Crystal & Space group & System & measured & Theory & Remark & Result \\
\hline
Au₂AgPb intermetallic & P6̄m2 & at 0.5 GPa & - & PBE & doubtful & density of states within about 0.4 eV of the Fermi level 0.354 states/eV per atom \\
Ag1 Ga1 S1 Se1 & I2₁2₁2₁ & -2% biaxial strain in the (001) plane & Ag1 Ga1 S1 Se1 (alloy, I-42d): band gap = 2.33 eV (nanostructure, UV-vis absorption edge extrapolation) & LDA & - & calculated band gap 0.54 eV \\
Cs1 O6 Se2 V1 & Cc & - & - & PBE+U & - & magnetic moment 0.20 μB/atom \\
niobium vanadium oxide (Nb₃VO₈) & Cmmm & - & - & vdW-DF-C09 & - & magnetic moment 0.26 μB/atom \\
B1 LiCl & - & - & a = 5.13 Å (cF8), density = 2.07 g/cm³ (theoretical density) & PBEsol & - & lattice constant a 5.064 Å; density 2.168 g/cm³; mean distance to the nearest neighbour 2.532 Å; shortest distance from Cl to its first shell of neighbours 2.532 Å; longest distance from Cl to its first shell of neighbours 2.532 Å \\
magnesium gallium aluminum oxide (MgGaAlO₄) & Imma & - & - & PBEsol & - & electron effective mass 0.32 m_e \\
hafnium niobium boride (HfNbB₄) & P6/mmm & - & - & WC & - & calculated band gap 0.00 eV \\
scandium yttrium indium oxide (Sc₂YInO₆) & R3 & +1.5% biaxial strain in the (0001) plane & - & r2SCAN & doubtful & hole mass (harmonic mean over directions) 1.657 m_e \\
molybdenum germanide (Mo₅Ge₃) & I4/mcm & - & - & PET-OMat-S (machine-learned potential) & - & formation energy -0.11 eV/atom \\
MgZnO2 & P3m1 & +3% biaxial strain in the (0001) plane & - & mBJ & - & hole mass (harmonic mean over directions) 1.612 m_e \\
cubic Laves phase YCo₂ & - & - & volume = 15.65 Å³/atom (diffraction) & MACE-MPA-0 (machine-learned potential) & - & volume 15.4 Å³/atom \\
lead hafnium oxide (PbHfO₃) & I4/m & +2% biaxial strain in the (001) plane & - & PBEsol & - & electron effective mass 0.40 m_e \\
double perovskite Cs₂NaBiBr₆ & - & - & - & PBEsol & without LO-TO splitting & highest zone-center phonon 173 cm-1 \\
hafnium tin sulfide (HfSnS₄) & P3̄m1 & at 0.5 GPa & - & PBE+D3(BJ) & - & volume 21.7 Å³/atom \\
Li3Hg & Pm-3m & on the lattice of Ag3Hg & - & MACE-MPA-0 (machine-learned potential) & - & longitudinal speed of sound in a polycrystal 2.592 km/s; transverse speed of sound in a polycrystal 1.461 km/s; elastic Debye temperature 181.4 K \\
YLuCl6 & C2 & +1% uniaxial strain along [100], other dimensions held & - & PBE+D3(BJ) & without LO-TO splitting & highest zone-center phonon 261 cm-1 \\
ordered PbBr₀.₅I₁.₅ & P3m1 & - & - & PBE+D3(BJ) & - & lattice constant a 4.523 Å; lattice constant c 13.63 Å; density 6.016 g/cm³; mean distance to the nearest neighbour 3.178 Å \\
Cu2CoSiS4 & I-42m & - & - & LDA & - & calculated band gap 0.00 eV \\
ordered Sb₂S₁.₅Te₁.₅ & Immm & at 2 GPa & - & PBEsol & - & volume 26.1 Å³/atom \\
barium manganese rhenium antimonide (Ba₂MnReSb₄) & I4̄m2 & - & - & PBE & - & volume 29.4 Å³/atom \\
AgAl₃ intermetallic & P6̄m2 & - & - & PBEsol & - & density 4.812 g/cm³; mean distance to the nearest neighbour 2.793 Å; lattice constant a 2.888 Å; lattice constant c 9.017 Å; mean distance from the Ag site to its 12 nearest neighbours 2.835 Å \\
rubidium mercury fluoride (Rb₂HgF₄) & I4/mmm & at 1 GPa & Rb2HgF4 (I4/mmm) at ambient pressure: a = 4.556 Å (single crystal, single-crystal diffraction) & r2SCAN & - & lattice constant a 4.547 Å; lattice constant c 13.69 Å; density 5.251 g/cm³; mean distance to the nearest neighbour 2.376 Å; shortest distance from Hg to its first shell of neighbours 2.257 Å; longest distance from Hg to its first shell of neighbours 2.273 Å \\
ordered AlAs₀.₅P₀.₅ & P3m1 & -1.5% biaxial strain in the (10-10) plane & - & PBE & - & energy relative to the unstrained cell 4.960 meV/atom; mean in-plane stress, positive in tension -2.379 GPa \\
niobium tungsten molybdenum sulfide (NbWMo₂S₈) & P3m1 & - & - & PBE+D3(BJ) & - & lattice constant a 3.187 Å; lattice constant c 24.01 Å; density 5.702 g/cm³; mean distance to the nearest neighbour 2.417 Å; shortest distance from W to its first shell of neighbours 2.413 Å; longest distance from W to its first shell of neighbours 2.413 Å \\